Calculated properties

triclinic Ti7Fe13O30 (#1) by r²SCAN+U -> volume 10.4 Å³ per atom
orthorhombic OsHf (#63) by r2SCAN -> volume 17.7 Å³ per atom; vs experiment: OsHf (Pm-3m): volume = 16.99 Å³/atom (diffraction)
cubic WPb3N4 (#217) by HSE06 -> volume 17.4 Å³ per atom
V2Mo3Te10 (C2/m) by vdW-DF-cx -> volume 24.2 Å³ per atom
rhombohedral ordered Zr1.5Ti0.5CN (#166) by r2SCAN -> volume 11.9 Å³ per atom
orthorhombic VSbO5 (#19) by r²SCAN+U+rVV10 -> volume 15.0 Å³ per atom
cubic PtCo3N (#221) by r2SCAN -> volume 10.9 Å³ per atom
orthorhombic Pt2RhMo3 (#51) by PBEsol -> volume 14.7 Å³ per atom